{"compound": "RePtS3Se", "space_group": "P3m1", "method": "HSE06", "electronic DOS in a window of about ±0.2 eV centered on the Fermi energy [states/eV per atom]": 0.150, "spin polarization around the Fermi energy [%]": 84.90, "maximum spin magnetic moment on a single atom [μB]": 0.604}
{"compound": "MgC2", "space_group": "P4_2/mnm", "system": "biaxially strained by +0.8% in the (001) plane", "method": "MS2", "V/N [Å3/atom]": 12.7}
{"compound": "VSeS", "space_group": "Pm", "method": "r2SCAN+D3(BJ)", "volumetric mass density [g cm⁻³]": 4.771, "average nearest-neighbor distance [Å]": 2.383, "lattice parameter a [Å]": 5.699, "lattice constant b [Å]": 3.268, "c-axis length [Å]": 12.28, "∠(a, c) of the conventional cell [deg]": 99.56}
{"compound": "CuAl2O4", "space_group": "Fd-3m", "system": "-0.5% uniaxial strain along [111]", "method": "PBEsol", "electronic DOS in a window of about ±0.4 eV centered on the Fermi energy [states/eV per atom]": 0.485, "spin polarization around the Fermi energy [%]": -69.13, "maximum spin magnetic moment on a single atom [μB]": 0.635, "strain-induced change in total energy [meV/atom]": 0.171, "uniaxial stress (tension positive) [GPa]": -1.065}
{"compound": "ZnHg2SSe2", "space_group": "P3m1", "system": "external pressure of 1.5 GPa", "method": "HSE06", "computed E_gap [eV]": 0.00}
{"compound": "ordered Al0.2In0.4Ga0.4N", "space_group": "Immm", "method": "SevenNet-0 (machine-learned potential)", "lowest optical-branch frequency at the BZ center (negative for an imaginary mode) [cm^-1]": -272.1}
{"compound": "Zr2TiCo3Cu6", "space_group": "Cmcm", "method": "MS-PBEl", "electronic DOS in a window of about ±0.4 eV centered on the Fermi energy [states/eV per atom]": 0.376}
{"compound": "V2Mn2FeAl", "space_group": "Cmcm", "method": "r²SCAN", "remark": "doubtful", "electronic DOS in a window of about ±0.4 eV centered on the Fermi energy [states/eV per atom]": 0.830, "spin polarization around the Fermi energy [%]": 16.58, "maximum spin magnetic moment on a single atom [μB]": 1.837}
{"compound": "Ba4Pt2AuZn", "space_group": "P-6m2", "method": "WC", "V/N [Å3/atom]": 35.7}
{"compound": "WFe3Si2", "space_group": "P4/mmm", "method": "r²SCAN", "electronic DOS in a window of about ±0.2 eV centered on the Fermi energy [states/eV per atom]": 0.401}
{"compound": "α-AgGaO2", "space_group": "R-3m", "observed": "AgGaO2 (β, cristobalite structure, Pna21): band gap = 2.18 eV", "method": "WC", "computed Eg (direct) [eV]": 1.708}
{"compound": "C10H4N2S2", "space_group": "P-1", "observed": "volume = 12.78 Å³/atom (173 K, diffraction)", "method": "HSE06+D3", "V/N [Å3/atom]": 12.9}